Simulation summary

Compound & Symmetry & Case & Theory & Remark & Result & experiment \\
\hline
Sb$_4$MnSe$_8$ & R$\bar{3}$m & +2.4% biaxial strain in the (0001) plane & PBEsol+SOC & - & net magnetic moment μ 0.29 μB/atom & - \\
antifluorite Rb$_2$O & - & at 1 GPa & optB88-vdW & - & average volume per atom 25.1 Å³/atom & Rb2O (Fm-3m) at ambient pressure: volume = 25.52 Å³/atom (diffraction) \\
InZnN & P4/nmm & - & rev-vdW-DF2 & - & average volume per atom 15.6 Å³/atom & - \\
Ag4CuNiSn2 & Pm & - & GGA-PBEsol & - & electronic density of states near the Fermi level (within about 0.2 eV) 0.365 states/eV per atom & - \\
WN & P63mc & -0.8% biaxial strain in the (0001) plane & r²SCAN & - & perpendicular strain ε$_⊥$ along the (0001) normal 0.589 % & - \\
Al$_3$ScN$_4$ & R3m & -0.75% biaxial strain in the (11-20) plane & GGA-PBEsol & - & calculated energy gap 2.93 eV & - \\
Ga$_2$In$_3$P$_2$Sb$_3$ & R3m & - & HSE & doubtful: it includes the strain energy of another functional's geometry & ΔE$_f$ -0.19 eV/atom & - \\
Zn$_2$CuMgSe$_4$ & I$\bar{4}$2m & - & mBEEF & - & electronic density of states near the Fermi level (within about 0.2 eV) 0.683 states/eV per atom & - \\
Rb2LiAsF6 & Fm-3m & - & AM05 & doubtful & electron band mass 1.45 m_e & - \\
K3Ag3SbAs & R3m & at 3 GPa & rVV10 & - & average volume per atom 26.9 Å³/atom & - \\
HgCdZn$_3$SeTe$_4$ & Pm & +1.5% uniaxial strain along [010] & r²SCAN & - & average volume per atom 30.1 Å³/atom & - \\
Al4N2PAs & R3m & +2.4% biaxial strain in the (11-20) plane & r²SCAN & - & perpendicular strain ε$_⊥$ along the (11$\bar{2}$0) normal -1.455 % & - \\
Cr4Al11 & P-1 & +2.4% uniaxial strain along [100] & TM & - & net magnetic moment μ 0.33 μB/atom & - \\
Ga$_2$Ni$_4$La$_3$ & C2/m & -1.6% biaxial strain in the (100) plane & MACE-MPA-0 (machine-learned potential) & - & total energy per atom referenced to zero strain 2.828 meV/atom; mean biaxial stress (tension positive) -1.368 GPa & - \\
Ba2Cu4Sn3Bi & P-4m2 & +2% biaxial strain in the (100) plane & DFT-LDA & doubtful & electronic density of states near the Fermi level (within about 0.2 eV) 0.539 states/eV per atom & - \\
MnCu$_2$SiS$_3$Se & Cm & - & PBEsol+DMFT & - & largest long-lived d-shell local moment in the paramagnetic state 4.796 Bohr magnetons; maximum equal-time d-shell moment 4.818 Bohr magnetons & - \\